## tetragonal InGaPAs [P$\bar{4}$m2], -2.4% biaxial strain parallel to (110)
HSE06@PBE results
computed band gap: 0.95 eV

## rhombohedral Cu$_5$CrF$_8$ [R$\bar{3}$m]
r2SCAN meta-GGA results
largest spin moment on one atom: 2.920 μB

## tetragonal Ca$_2$RuNbO$_6$ [P4/mmm], lattice fixed to that of Sr$_2$RuNbO$_6$
PW91 results
magnetic moment: 0.11 μB per atom

## rhombohedral CaZrSb$_2$ [R$\bar{3}$m]
MACE-MPA-0 (machine-learned potential) results
bulk modulus: 51 GPa

## trigonal Mo$_2$S$_3$Se [P$\bar{3}$m1]
DFT-LDA results
electron effective mass: 0.63 electron masses

## trigonal EuSnN$_2$ [P3m1], (0001) plane strained biaxially by +1.6%, remaining dimensions unchanged
DFT (PBE) results
remark: doubtful
spin polarisation near the Fermi level: 88.66 %

## trigonal Zr$_2$S$_3$Se [P3m1]
DFT (PBE) results
hole mass (harmonic mean over directions): 0.293 m_e

## rhombohedral Bi$_2$Sb$_2$S$_3$Se$_3$ [R3m], +1.5% uniaxial deformation along [1$\bar{1}$00]
r²SCAN+D3(BJ) results
electron effective mass: 0.21 electron masses

## ZrGeO4 [P-4m2]
GW (G₀W₀@PBEsol) results
computed smallest direct gap: 2.247 eV

## orthorhombic SnWO$_5$ [Pmn2$_1$]
DFT (PBE) results
hole mass (harmonic mean over directions): 2.388 m_e

## monoclinic Cr$_5$Te$_8$ [C2/m]
DFT-LDA results
magnetic moment: 0.63 μB per atom
experiment: CrTe1.6 (alloy, C2/m): saturation moment per atom = 0.9231 μB (saturation magnetization)

## orthorhombic KBiSn$_2$O$_6$ [Pmm2]
DFT (PBE) results
electron effective mass: 0.31 electron masses